DFT results

Q: What does r²SCAN+U give for NiO (space group Fm-3m)?
A: The modulus of rigidity (G) is 108 GPa and the E is 277 GPa.
As measured, NiO (Fm-3m) has a shear modulus of 90.8 GPa (at 298 K, from the elastic constants) and a Young's modulus of 231.9 GPa (single crystal, 298 K).

Q: What does r²SCAN+rVV10 give for thorium hafnium nitride (ThHf4N6) (space group No. 63)?
A: The E_form is -2.00 eV atom⁻¹.